Computed values

DFT (PBEsol) predicts that the (11-20) face of AsIn2N (space group #156) (3.9 Å film) has an ionization energy of 5.17 eV.
DFT (PBE) gives the (11-20) face of ilmenite-type potassium metaantimonate (11.0 Å film) an ionization energy of 6.27 eV.
DFT (r2SCAN) gives the (001) face of IrNa4O4 (space group #87) (9.5 Å film) (remark: doubtful) an ionization energy of 3.95 eV.
DFT (PBEsol) gives the (100) face of AsIn3Sb2 (space group #119) (4.5 Å film) an ionization energy of 4.81 eV.
HSE06@PBE predicts that a 2D sheet of CdMoO6Te (space group #113) (1 layer) has an ionization energy of 8.87 eV.
DFT (PBE) gives the (11-20) surface of Sn4C3Ge (space group P3m1) (9.4 Å film) an ionization energy of 4.46 eV.
DFT (PBE) gives a 2D sheet of MoS3TeW (remark: doubtful) an ionization energy of 5.62 eV.
DFT (PBE) gives the (100) surface of tetragonal WO3 (space group P4/ncc) (7.9 Å film) an ionization energy of 8.62 eV.
DFT (PBE) gives the (010) face of BrCuTe2 (space group #14) (9.6 Å film) an ionization energy of 5.42 eV.
PBE0@PBE gives a 2D sheet of lead tetrafluoride (space group #139) (1 layer) (remark: doubtful: the k-points may have missed a band edge, or a crossing of bands) an ionization energy of 12.80 eV.
DFT (PBEsol) gives the (010) face of ordered Hf0.5Zr0.5O2 (space group #11) (7.1 Å film) an ionization energy of 5.85 eV.
PW91 predicts that the (100) face of HInO2 (space group #31) (8.3 Å film) has an ionization energy of 6.09 eV.
RPBE gives the (010) face of ordered GeS0.5Se0.5 (space group #8) (3.8 Å film) an ionization energy of 4.85 eV. In the lab, GeS0.5Se0.5 (alloy, Pnma) shows an ionisation energy of 5.6 eV (XPS).
LAK predicts that the (010) face of monoclinic hafnium oxide (10.3 Å film) has an ionization energy of 3.91 eV.
DFT (r2SCAN) gives the (11-20) face of Al4As2PSb (space group #160) (8.1 Å film) an ionization energy of 5.40 eV.
HSE06@PBE gives the (110) face of orthorhombic tridymite (silica) (space group #20) (13.2 Å film) an ionization energy of 7.89 eV. Measurements on SiO2 (amorphous) find an ionisation energy of 9.4 eV.
LDA+SOC gives the (001) face of B1 sodium bromide (12.1 Å film) an ionization energy of 6.45 eV.
WC gives the (010) face of Cs4FN (space group #12) (4.5 Å film) (remark: doubtful: the pseudopotential, basis or grid may have caused an error) an ionization energy of 0.39 eV.
DFT (PBE) gives the (110) face of zinc blende Sn0.5Ge0.5 (6.6 Å film, hydrogen-capped) an ionization energy of 4.67 eV.
DFT (PBE) gives the (110) surface of TlI (space group Fm-3m) (10.1 Å film) an ionization energy of 5.46 eV. In experiments on TlI (Cmcm), the ionisation energy is 5.6 eV (photoelectric emission).
DFT (PBEsol) predicts that the (0001) face of yttrium oxide (space group #167) (7.6 Å film) has an ionization energy of 4.05 eV.
HSE06@PBE gives the (11-20) face of AlIn2Sb3 (space group #156) (9.1 Å film) an ionization energy of 4.98 eV.
DFT (LDA) gives a sheet of In2SeS (space group C2/m) (1 layer) an ionization energy of 5.81 eV.
PBEsol+D3(BJ) gives a sheet of SnGeS2Se2 (space group P2/m) (3 layers) an ionization energy of 5.74 eV.